First-principles data

cubic NO2 by rev-vdW-DF2 → volume 12.8 Å³ per atom; vs expt.: volume 12.94 Å³/atom (100 K, diffraction)
In3La2S6Y (C2/m) by PET-OMat-S (machine-learned potential) → volume 28.1 Å³ per atom
C4SiTa2Ti (R3m) by SevenNet-l3i5 (machine-learned potential) → volume 10.3 Å³ per atom
Hf3Nb3Pt2 (Pmm2) by DFT-PBEsol → volume 17.9 Å³ per atom
AlIn2PdRh2Zr3 (Amm2) by DFT (r2SCAN) → volume 18.5 Å³ per atom
Hf3O8Zr (I-42m) by PET-OMAD-S (machine-learned potential) → volume 10.9 Å³ per atom
AsTe (Fm-3m), uniaxial strain ε = +0.5% along [001] by DFT-PBEsol → volume 25.1 Å³ per atom
Ba4HgPb2 (R-3m) by DFT (r2SCAN) → volume 43.6 Å³ per atom
Y2SbTe (Imma) by DFT-PBEsol → volume 28.4 Å³ per atom
La2Zr2O7 (Fd-3m), -2% biaxial strain in the (001) plane by DFT-PBEsol → volume 13.7 Å³ per atom; vs expt.: unstrained La2Zr2O7 (Fd-3m): volume 14.26 Å³/atom (diffraction)
COS (R3m) by LDA+SOC → volume 17.8 Å³ per atom
C24H16S2 (P21/c), 2 GPa by r2SCAN+D3(BJ) → volume 8.6 Å³ per atom; vs expt.: C24H16S2 (P21/c) at ambient pressure: volume 10.14 Å³/atom (293 K, diffraction)